At the vdW-DF level, SrNiHgGa2 in P4/mmm, no. 123 shows a density of states within about 0.2 eV of the Fermi level of 0.570 states/eV per atom.
According to MACE-MPA-0 (machine-learned potential), HfIr8 in I4/mmm, no. 139 has an elastic constant C44 of 199.5 GPa, a Poisson's ratio (Hill average) of 0.286, a longitudinal speed of sound in a polycrystal of 5.191 km/s, a transverse speed of sound in a polycrystal of 2.844 km/s and an elastic Debye temperature of 383.6 K.
At the LAK level, SnWSSe3 in Pm, no. 6 shows a density of states within about 0.2 eV of the Fermi level of 0.233 states/eV per atom.
According to PBEsol, Sr2Ni4Mg3Zn3 in P6/mmm has a bulk modulus of 67 GPa.
According to PBEsol+DMFT, Sc2TiC2 in C2/m, no. 12 (with the lattice vectors of Sc2MnC2) has a theoretical band gap of 0.0 eV.
According to PBEsol, Cs2CdS2 in Ibam, no. 72 has a formation energy of -1.0 eV/atom.
At the r2SCAN level, IrAlF6 in R-3, no. 148 (remark: doubtful) shows an electron effective mass of 3.80 m_e.
At the HISS level, body-centered cubic vanadium (+1.5% axial strain in the [111] direction) shows a volume of 13 Å³/atom. When unstrained V (Im-3m) is measured, the volume is 13.86 Å³/atom (diffraction).
According to PBEsol, K4ZnAsP in R3m has an electron effective mass of 0.25 m_e.
According to PBEsol, Sr5TaSb3O15 in P3m1, no. 156 has an electron effective mass of 0.40 m_e.
According to r2SCAN+rVV10, CdI2-type tin diselenide has a volume of 26 Å³/atom. Experiment gives it a volume of 25.74 Å³/atom (diffraction).
At the PBEsol level, SbGaO2S in P4mm, no. 99 shows an elastic constant C13 of 59.16 GPa, an elastic constant C33 of 137.3 GPa, an elastic constant C44 of 2.55 GPa and a Poisson's ratio (Hill average) of 0.397.